DFT results

A (110) film of ScInN2 (about 9 Å thick ({100} on the underlying cubic axes), with Ga for the outermost Sc) was studied in GGA-PBEsol (remark: doubtful), where its electron work function equals 4.6 eV.

Within PET-MAD-S 1.6 (machine-learned potential), Ru<sub>2</sub>CuAl<sub>6</sub> (space group C2/m) is found to have a G<sub>VRH</sub> of 71.70 GPa, an E<sub>VRH</sub> of 184.1 GPa, a Poisson's ratio ν<sub>H</sub> in the Hill approximation of 0.284, a polycrystalline longitudinal sound velocity of 6.441 km s⁻¹, a shear sound speed (polycrystalline) of 3.539 km s⁻¹ and a Debye temperature derived from elastic moduli of 489.9 K.

Mn<sub>3</sub>Fe<sub>2</sub>Pt<sub>3</sub>Ni<sub>4</sub> (space group Pm) was studied in PET-OMat-S (machine-learned potential) (remark: not the ground state), where its E<sub>f</sub> equals -0.1 eV per atom.

A neutral Si monovacancy (site 1 of 2) in GeSi<sub>2</sub>N<sub>4</sub> (space group P2<sub>1</sub>/m) (supercell size: 28 atoms) was studied in optB88-vdW (remark: doubtful), where its net μ<sub>spin</sub> per cell equals 4 μB.

Within DFT-LDA, InGa<sub>5</sub>As<sub>6</sub> (space group P3m1) (remark: doubtful: it includes the strain energy of another functional's geometry) is found to have an E<sub>f</sub> of -0.3 eV per atom.

Within r²SCAN, Mg<sub>6</sub>Al<sub>2</sub>ScGaO<sub>12</sub> (space group Pm) is found to have a conduction-band effective mass of 0.39 mₑ.

K<sub>2</sub>PdC<sub>2</sub> (space group P-3m1) was studied in GGA-PBE, where its calculated band gap E<sub>g</sub> equals 1.4 eV. In the lab, it shows an optical gap of 2.55 eV (at the absorption edge's inflection point, at an unstated temperature, by diffuse reflectance, on a powder).

Within GGA-PBEsol, an orthorhombic tungsten semicarbide(001) slab (10.4 Å thick) is found to have an E<sub>surf</sub> of 3.8 J/m².